Calculated properties

Crystal, Space group, System, measured, Method, Remark, Result
Ag3PSe4, Pmn21, "(100) face, 3.9 Å thin film", -, DFT-PBEsol, -, ionization potential (IP) 5.4 eV
Sc6S5, C2/m, "(110) face, 10.3 Å thin film", -, DFT-HSE06, doubtful: it includes the strain energy of another functional's geometry, E_surf 1.1 J/m2
Sb2SeTe2, P-1, "two-dimensional (2D) nanosheet, 1-layer-thick film", "bulk Sb2SeTe2 (alloy, R-3m): band gap = 0.24 eV (300 K, infrared transmission)", HSE06+D3, -, theoretical VBM–CBM gap 1.0 eV
Ba3InSb2O9, P-3m1, "neutral O vacancy (next to 1 In and 1 Sb), pure-element reservoirs, 45-atom supercell", -, DFT-HSE06, doubtful: it includes the strain energy of another functional's geometry, defect formation energy 3.1 eV
MgCdZn3Te5, Imm2, "(100) surface, 4.4 Å film", -, DFT-HSE06, -, E_surf 0.2 J/m2
MgTi2Ir2, P4/mbm, "(101) face, 10.9 Å thin film", -, r²SCAN+SOC, -, WF 3.8 eV
Na3Ba3AsSb2, -, "slab model of the (10-10) surface, approximately 7 Å thick, indexed in the ordered unit cell, with Ca on the outermost Ba sites", -, HSE12, -, theoretical minimum vertical band gap 0.786 eV
Ti2MoIr3Si3, Amm2, -, -, PET-OMat-S (machine-learned potential), -, formation enthalpy -0.8 eV per atom
HfTi7C2N2, Pmm2, -, -, r²SCAN+SOC, -, mean density of states in a window of roughly ±0.4 eV centred on EF 0.528 states/eV per atom
Au, Fm-3m, -, -, r²SCAN+SOC, -, mean density of states in a window of roughly ±0.4 eV centred on EF 0.318 states/eV per atom
YbPdBi, F-43m, "(110) face, 11.7 Å thin film", -, r²SCAN+SOC, -, E_surf 0.9 J/m2
TiV3C2Ge2, P3m1, "neutral vanadium vacancy (site 3 of 3), pure-element reservoirs, 32-atom supercell", -, DFT-HSE06, doubtful: it includes the strain energy of another functional's geometry, defect formation energy 3.5 eV
melilite-type Ba2CuGe2O7, -, "F substitutional on O (next to 2 Ge), 1 out of 28", -, HISS, "doubtful: the run may have ended in a false, metastable or unconverged electronic or spin state", theoretical largest spacing between adjacent energy levels near the Fermi level 3.897 eV; theoretical HOMO-LUMO gap 0.000 eV; maximum atom-resolved spin moment 0.622 μ_B
Nb2MoWSe8, Pmm2, -, -, optB88-vdW, -, formation enthalpy -0.8 eV per atom
RhPtGa4, P4/mmm, "neutral Rh vacancy, 48-atom cell", -, DFT-r2SCAN, -, mean density of states in a window of roughly ±0.4 eV centred on EF 0.422 states/eV per atom
ZnGa4As4S, R3m, "(11-20) face, 4.0 Å thin film", -, mBEEF, -, E_vac − E_CBM 3.7 eV